Computed values

hybrid DFT (HSE06) run on tetragonal Pt6CdAl (P4/mmm), using the Pt6InAl cell parameters finished: calculated bandgap energy = 0.00 eV
DFT-PBEsol run on KIrO2 (P-3m1) finished: volume = 13.2 Å³/atom
DFT (r2SCAN) run on rhombohedral Ta2Al3Ti2 (R-3m) finished: volume = 16.4 Å³/atom
MACE-MPA-0 (machine-learned potential) run on tetragonal WOs2Ga (P4/mmm) finished: lowest Γ-point phonon frequency excluding acoustic modes (imaginary reported as negative) = 86.76 cm⁻¹
DFT (r2SCAN) run on tetragonal Zr2CrAg (P4/mmm), under biaxial strain of -2% in the (001) plane finished: volume = 18.4 Å³/atom
CHGNet 0.3.0 (machine-learned potential) run on orthorhombic TaCoNi2 (Amm2) finished: volume = 12.2 Å³/atom
DFT (r2SCAN) run on trigonal Sr2LaFe3O9 (P-3m1) finished: density of electronic states g(E) within roughly 0.4 eV on either side of the Fermi level = 0.222 states/eV per atom, spin polarization around the Fermi energy = -10.26 %, maximum local spin moment = 3.494 μB [experiment: Sr2LaFe3O9 (P-3c1): ordered moment = 2.53 μB (for Fe, 5 K, neutron powder diffraction)]
MACE-MPA-0 (machine-learned potential) run on CaRuO4 (I41/amd) finished: ΔHf = -1.75 eV atom⁻¹